DFT (r2SCAN) predicts that rhombohedral LaAlO3 (R-3c) has a volume of 10.9 A^3/atom. Experimentally, LaAlO3 (R-3c) has a volume of 10.85 Å³/atom (diffraction).